## Ti$_2$NiP$_2$ in P6$_3$/mmc
r2SCAN results
density: 5.17 g cm⁻³
energy above the lowest-energy combination of other phases: 52 meV per atom
cohesive energy: 5.31 eV atom⁻¹
electronic DOS g(E$_F$): 0.31 per eV per atom

## AgInOCl$_2$ in Pmmn
r2SCAN results
density: 4.92 g cm⁻³
energy above the lowest-energy combination of other phases: 24 meV per atom
cohesive energy: 3.37 eV atom⁻¹

## CsFe$_2$O$_4$ in P$\bar{1}$
HSE06 results
E$_g$^HSE06: 1.97 eV

## LiAlS2 in R32
DD-r²SCANH results
calculated energy band gap: 5.36 eV

## Zr4C3O in Pm-3m
r2SCAN results
modulus of rigidity: 173 GPa
Young's modulus: 415 GPa

## FeBe$_2$ in P$\bar{6}$2m
PBE results
magnetization M: 0.00 μB/atom
lab value: FeBe2 (P63/mmc): saturation moment per atom = 0.6467 μB (5 K, magnetization)

## lacunar spinel GaTa$_4$Se$_8$
PBE results
density: 8.18 g cm⁻³
energy above the lowest-energy combination of other phases: 14 meV per atom
cohesive energy: 5.07 eV atom⁻¹
electronic DOS g(E$_F$): 0.59 per eV per atom

## Nb$_6$AlSn in Pm$\bar{3}$
r2SCAN results
cell volume per atom: 18.0 Å^3/atom

## NaMgAlF$_6$ in P321
PBE0 results
ΔE$_f$: -3.54 eV atom⁻¹

## Cs$_2$(BF$_4$)Cl in I4/mcm
PBEsol results
calculated energy band gap: 4.46 eV

## Cu$_2$SiS$_3$ in Cmc2$_1$
r²SCAN+rVV10 results
ΔE$_f$: -0.55 eV atom⁻¹

## 2H-barium manganese trioxide in P6$_3$/mmc, transition: Néel
r²SCAN+U fit to orders results
mean-field Néel temperature T_N from energy mapping: 442 K
θ$_{CW}$ (fit to energies of magnetic configurations): -440 K